Simulation summary

Crystal; Symmetry; Case; Method; Remark; Result; experiment
Li₂PtGa; F4̄3m; -; DFT-PBEsol; without LO-TO splitting; highest-frequency Γ mode without LO–TO splitting 433 1/cm; -
Mg₃NF₃; Pm3̄m; (111) plane strained biaxially by +2.4%, remaining dimensions unchanged; DFT-PBEsol; -; "mean nearest-neighbor separation 2.139 Å; minimum distance from Mg to its nearest neighbors 2.139 Å; maximum first-shell bond length around magnesium 2.139 Å"; -
hcp Sc; P63/mmc; at 4.5 GPa; DFT-PBE; -; volume 23 Å³/atom; Sc (P63/mmc) at ambient pressure: volume 25.00 Å³/atom (diffraction)
cubic Laves phase ZrMo₂; -; external pressure of 2.5 GPa; DFT-PBEsol; -; ρ(300 K) 12 uOhm cm; -
NbWMo₂; Fm3̄m; -; DFT-PBEsol; doubtful; electron-phonon coupling constant λ 0.290; -
TiSiC2; P3m1; -; DFT-PBEsol; -; lowest zone-center optical phonon frequency (negative if imaginary) 201.2 1/cm; -
kotulskite (PdTe); -; -; DFT-PBEsol; -; "lowest zone-center optical phonon frequency (negative if imaginary) 77.96 1/cm; ρab (phonon-limited, 300 K) 25.24 uOhm cm; c-axis electron-phonon resistivity at 300 K 16.83 uOhm cm; electron-phonon coupling constant λ 0.640; electronic mean free path ℓ at 300 K 5.598 nm"; resistivity 61.7 μΩ cm (NiAs-type hexagonal, single crystal, 300 K, four-probe resistivity), electron–phonon coupling constant 0.7 (polycrystal, by McMillan's formula, McMillan formula from Tc and a Debye temperature of 200 K)
zincblende CdS; -; external pressure of 2 GPa; GW (G0W0@PBE); -; computed minimum vertical band gap 2.024 eV; CdS (sphalerite, F-43m) at ambient pressure: band gap 2.4 eV